Sn4Se3Te (space group Cmmm) (+2.4% biaxial strain in the (010) plane) was studied in PET-OMat-S (machine-learned potential), where its volume equals 30 Å³/atom.

Within PBEsol, intermetallic V$_{2}$Ru$_{3}$Ir$_{3}$ (space group R-3m) is found to have a volume of 13 Å³/atom.

Rb$_{2}$AsGeH (space group P2$_{1}$/m) was studied in r2SCAN+rVV10, where its volume equals 28 Å³/atom.

Within LDA, kesterite-type copper zinc germanium sulfide (-1% [110] uniaxial strain) is found to have a volume of 18 Å³/atom.

Within PBEsol, intermetallic MoNi$_{4}$ (space group I4/m) (biaxial ε$_{∥}$ = +1%, (110) plane) is found to have a volume of 11 Å³/atom. Experimentally, unstrained MoNi4 (I4/m) has a volume of 11.66 Å³/atom (diffraction).

Within PET-OMat-S (machine-learned potential), SrAg2AuGa4 (space group I4/mmm) (+2.4% uniaxial strain along [001]) (remark: doubtful: it relaxed to a cell whose proportions differ from the given one's by over 8%) is found to have a volume of 22 Å³/atom.

Within rSCAN, lanthanum aluminum fluoride (LaAlF$_{6}$) (space group Fm-3m) (-2% [110] uniaxial strain) is found to have a volume of 18 Å³/atom.

platinum lead germanide (Pt$_{5}$PbGe) (space group P4/mmm) was studied in r²SCAN, where its volume equals 17 Å³/atom.

Sn$_{2}$SbTeSe$_{3}$ (space group C2) was studied in SevenNet-0 (machine-learned potential), where its volume equals 31 Å³/atom.

Within r²SCAN, tantalum cobalt germanide (TaCoGe) (space group P-43m) is found to have a volume of 16 Å³/atom.

intermetallic NbV$_{5}$ (space group Cmmm) was studied in BEEF-vdW, where its volume equals 14 Å³/atom.

Within r²SCAN, YPdCd (space group P-62m) is found to have a volume of 22 Å³/atom.

Mg2NiGaO6 (space group R3) (+0.5% biaxial strain in the (0001) plane) was studied in PBEsol, where its volume equals 10 Å³/atom.

Ni$_{6}$Ag$_{2}$Sn$_{4}$BiSb (space group P1) was studied in PET-OMat-S (machine-learned potential), where its volume equals 18 Å³/atom.

Within r²SCAN, magnesium molybdate (space group I4$_{1}$/a) is found to have a volume of 11 Å³/atom. When MgMoO4 (C2/m) is measured, the volume is 13.23 Å³/atom (293 K, diffraction).

SrWPO$_{2}$ (space group P4/mmm) (at p = 4 GPa) was studied in LDA, where its volume equals 15 Å³/atom.